Measurements on unstrained SnS2 (4-layer polytype, P63mc) find a band gap of 2.22 eV (optical absorption). Within GW (G₀W₀@r2SCAN), 4H-SnS2 (P63mc) (+1.8% shear strain between [0001] and [1-100]) is found to have a calculated Eg of 2.5 eV. Within M06-HF, monoclinic Pb4Cd2S3Se3 (C2/m) (uniaxial strain ∥ [010]: +1.5%) is found to have a calculated Eg of 5.6 eV.